Calculated properties

KGaBr6 (space group P1), on the lattice of RbGaBr6 by DFT (PBEsol) => calculated energy band gap 2.24 eV
scheelite-type hafnium germanate by r²SCAN0 => strong-absorption onset (α = 10 μm⁻¹) 7.746 eV, 589 nm reflectivity 9.863 %, real refractive index (589 nm) 1.916, optical extinction coefficient at a wavelength of 589 nm 0.000, real refractive index (193 nm) 2.166, optical extinction coefficient at a wavelength of 193 nm 0.000
In4GaAsSb4 (space group Imm2), +1.6% biaxial strain in the (001) plane, other dimensions held by PET-OMat-S (machine-learned potential) => E_strained − E_unstrained 4.537 meV atom⁻¹, avg. in-plane stress (+ = tension) 1.312 GPa
BaHfAs2O8 (space group P-3m1), on the lattice of BaHfP2O8 by DFT (PBEsol) (remark: doubtful: two programs disagree under PBEsol) => hole effective mass (harmonic mean over directions) 2.820 m0
Co5NiS8 (space group F-43m) by r2SCAN meta-GGA => E_form -0.53 eV/atom
MgCoIr2B (space group P4/mmm) by HSE06 hybrid DFT => density of states within about 0.2 eV of the Fermi energy 0.290 states/eV per atom
TaBAsO (space group P4/nmm), on the lattice of VBAsO by PBEsol+SOC => calculated energy band gap 0.00 eV
Mo2Si (space group P-62m), on the lattice of Fe2Si by r2SCAN meta-GGA => density of states within about 0.2 eV of the Fermi energy 0.474 states/eV per atom
Ti2InAl (space group P4/mmm), +1.6% biaxial strain in the (100) plane, other dimensions held by DFT (PBEsol) => calculated energy band gap 0.00 eV
CuAs2O6 (space group P-1), -1.6% uniaxial strain along [010] by r²SCAN+D3(BJ) => largest local magnetic moment (spin contribution) 0.641 μ_B, E_strained − E_unstrained 1.674 meV atom⁻¹, uniaxial stress (+ tensile, − compressive) -2.274 GPa
In2Al6AsPSb6 (space group Cm), -4.5% biaxial strain in the (001) plane by DFT (PBEsol) => calculated energy band gap 0.00 eV
MnAl2TiO6 (space group R3), +1% biaxial strain in the (0001) plane, other dimensions held by HSE06 hybrid DFT (remark: not the ground state) => largest local magnetic moment (spin contribution) 4.333 μ_B, E_strained − E_unstrained 3.390 meV atom⁻¹, avg. in-plane stress (+ = tension) 5.607 GPa
A15 V3Pd, +2.25% shear strain between [001] and [110] by r2SCAN meta-GGA => density of states within about 0.2 eV of the Fermi energy 1.498 states/eV per atom, E_strained − E_unstrained 1.461 meV atom⁻¹, shear stress τ 1.560 GPa
Ag7In (space group Fmmm) by PET-OMAD-S (machine-learned potential) => modulus of rigidity (Hill average) 34.18 GPa, E_Hill 92.55 GPa, VRH Poisson's ratio 0.354, longitudinal sound velocity v_l (polycrystalline) 3.789 km/s, S-wave velocity of the polycrystalline material 1.801 km/s, Debye temperature Θ_D from the average sound velocity 234.0 K
AlPS2 (space group P2/c) by DFT (PBEsol) => density of states within about 0.2 eV of the Fermi energy 0.210 states/eV per atom
HfIrSb (space group P-42m) by optPBE-vdW => density of states within about 0.4 eV of the Fermi energy 0.361 states/eV per atom, energy relative to the F-43m ordering 238.5 meV atom⁻¹
SrTe3 (space group P-421m) by DFT (PBEsol) => Debye temperature Θ_D from the average sound velocity 195.3 K
Rb2TeBr2Cl2I2 (space group C2/m) by DFT (PBEsol) => hole effective mass (harmonic mean over directions) 1.045 m0
Cd5Se4Te (space group R3m) by DFT (PBEsol) => volume per atom 29.4 Å³ per atom
InBi3Se2Te4 (space group Imm2) by r2SCAN meta-GGA => density of states within about 0.2 eV of the Fermi energy 0.504 states/eV per atom
TiS2, sheet by HSE06 hybrid DFT => calculated energy band gap 0.80 eV
Rb3NbO4 (space group I-42m) by DFT (PBEsol) => E_form -2.21 eV/atom
Ga8C4S2TeSe (space group Imm2) by DFT (PBEsol) => E_form 0.34 eV/atom
GaB5N3P3 (space group Cm) by r2SCAN meta-GGA => density of states within about 0.4 eV of the Fermi energy 0.133 states/eV per atom
MgAg2Zn (space group P4/mmm), on the lattice of MgAg2Sn by HSE06 hybrid DFT (remark: doubtful) => Fermi-surface average of v_F 13.83 10⁵ m/s
HfSn4S4Se6 (space group P3m1), +2% biaxial strain in the (0001) plane by optPBE-vdW => volume per atom 26.7 Å³ per atom
PtPd3P (space group C2/m), +2% biaxial strain in the (001) plane by optB86b-vdW => volume per atom 15.5 Å³ per atom
CdO (space group Fm-3m), -3% uniaxial strain along [001] by SCAN => calculated energy band gap 0.00 eV [experiment: unstrained CdO (Fm-3m): band gap = 0.84 eV (100 K, thermoreflectance)]
Mo2AlN (space group P63/mmc) by AM05 => density of states within about 0.2 eV of the Fermi energy 0.791 states/eV per atom
Ta2B (ditantalum boride) (space group I4/mcm), +4.5% biaxial strain in the (001) plane by rSCAN => calculated energy band gap 0.00 eV [experiment: unstrained Ta2B (C16 (Al2Cu type), I4/mcm): band gap = 0 eV (a metal, no gap)]
molybdenum(VI) oxide-II by DFT-LDA (remark: doubtful) => electron band mass 1.05 m0
RhPt3 (space group Pm-3m) by HISS => density of states within about 0.2 eV of the Fermi energy 1.249 states/eV per atom, Fermi-surface average of v_F 4.066 10⁵ m/s